[PET-OMat-S (machine-learned potential)] tetragonal Y-Fe-Zn compound Y4FeZn3 [P4/mmm]: E_form = -0.24 eV per atom
[TASK] hexagonal N [P63/mmc], biaxial ε_∥ = +1%, (0001) plane: calculated band gap E_g = 8.38 eV; vs expt.: N2 (Pa-3): optical gap 8.5 eV (film, 6 K, VUV absorption)